Computed values

| Formula | Space group | Case | Method | Remark | Result | lab value |
|---|---|---|---|---|---|---|
| TaVO₅ | Pm | - | DFT-PBE | - | harmonic mean of the directional hole effective masses 1.986 m₀ | - |
| tin selenide (SnSe) | Cmcm | at the lattice parameters of PbSe | DFT (LDA) | - | computed direct band gap 0.418 eV | unstrained SnSe (orthorhombic (GeS-type, Pnma)): smallest direct gap 1.07 eV (single crystal, 20 K, photoreflectance) |
| TaNb₂N₃ | P-6m2 | (0001) plane strained biaxially by -3% | PET-OMat-S (machine-learned potential) | - | strain energy 49.01 meV atom⁻¹; mean in-plane stress (negative in compression) -24.69 GPa | - |
| iron palladium (FePd) | R-3m | (10-10) plane strained biaxially by -3% | DFT (LDA) | - | DOS near EF (about ±0.2 eV) 0.963 states/eV per atom; average Fermi velocity 3.540 10⁵ m/s; spin polarisation in the vicinity of the Fermi level -70.51 %; maximum atom-resolved spin moment 2.809 Bohr magnetons; strain energy 27.64 meV atom⁻¹; mean in-plane stress (negative in compression) -11.80 GPa | unstrained FePd (CuAu type, P4/mmm): ordered moment 2.9 μB (for Fe, ordered state) |
| Sc₄In₃GaN₈ | Pm | - | DFT-PBEsol | doubtful | electron effective mass m* 0.24 m₀ | - |
| IrPtNi₂Si₄ | Pm | (100) plane strained biaxially by -1% | MACE-MPA-0 (machine-learned potential) | - | V/N 13.5 Å³ per atom | - |
| As₂Sb₂S₃Se₃ | R3m | under 1 GPa pressure | DFT-r2SCAN | - | electron effective mass m* 0.71 m₀ | - |
| MoNbCN | Pm | - | DFT-PBEsol | - | computed bandgap 0.00 eV | - |
| WMoSe2Te2 | P3m1 | -0.75% uniaxial strain along [11-20] | rev-vdW-DF2 | - | lattice constant a 3.415 Å; c-axis length 13.61 Å; crystal density 8.407 g/cm³; ⟨dNN⟩ 2.610 Å; shortest W–neighbor distance in the first coordination shell 2.558 Å; longest W–neighbour distance in the first coordination sphere 2.728 Å | - |
| HfMn₆Sn₆ | P6/mmm | (0001) plane strained biaxially by +0.75% | DFT-PBE | - | strain perpendicular to the (0001) plane -0.299 % | - |
| PbBr2 | - | sheet, +4.8% biaxial strain in its plane | HSE06@PBE | - | VBM depth below vacuum 7.46 eV | - |
| BaSrCa2Sn2 | Pmn21 | +1.8% shear strain between [001] and [100] | DFT-PBEsol | doubtful: the gap is so narrow that the bands may be inverted | electron effective mass m* 0.19 m₀ | - |
| boron arsenide (BAs) | - | sheet | DFT (LDA) | - | softest optical mode frequency at q = 0 (negative if unstable) 209.0 cm⁻¹ | - |
| Ti₃In | Pm-3m | - | DFT (LDA) | - | DOS near EF (about ±0.2 eV) 1.007 states/eV per atom; average Fermi velocity 2.273 10⁵ m/s | - |
| Fe₄Co₃Ni | I4/mmm | (100) plane strained biaxially by +2.4% | rVV10 | - | DOS near EF (about ±0.2 eV) 1.095 states/eV per atom; spin polarisation in the vicinity of the Fermi level -72.31 %; maximum atom-resolved spin moment 2.765 Bohr magnetons | - |
| CaCoBO₄ | Ccc2 | - | PBE+U | - | magnetic moment per atom 0.00 Bohr magnetons per atom | - |
| SnSe₂O₆ | Pa-3 | - | LAK | - | computed direct band gap 4.173 eV | - |
| Cd₂ZnTe₃ | P3m1 | - | DFT-PBE | - | V/N 34.0 Å³ per atom | - |
| rhombohedral perovskite lanthanum gallate | - | (0001) plane strained biaxially by -0.75% | DFT-PBEsol | - | strain perpendicular to the (0001) plane 0.528 % | - |
| C14 ZrMn₂ | - | - | DFT-PBEsol | doubtful: it includes the strain energy of another functional's geometry | formation energy per atom -0.24 eV per atom | formation enthalpy -74.1 kJ/mol, or -0.256 eV/atom (powder, high-temperature direct synthesis calorimetry) |
| GdLaO₃ | P3m1 | - | SevenNet-0 (machine-learned potential) | - | formation energy per atom -3.46 eV per atom | - |
| Ti₂Ta | P3m1 | - | PET-MAD-S 1.6 (machine-learned potential) | - | formation energy per atom 0.07 eV per atom | - |
| ordered Rb₀.₆Na₀.₄Br | I4/mmm | (001) in-plane biaxial strain of +4.5%, no out-of-plane cell relaxation | DFT-HSE06 | - | computed direct band gap 4.789 eV | - |
| ordered InP₀.₇₅As₀.₂₅ | R3m | (0001) plane strained biaxially by -1% | DFT-PBEsol | - | lattice constant a 4.152 Å; c-axis length 41.35 Å; crystal density 5.061 g/cm³; ⟨dNN⟩ 2.548 Å; shortest As–neighbor distance in the first coordination shell 2.586 Å; longest As–neighbour distance in the first coordination sphere 2.626 Å | - |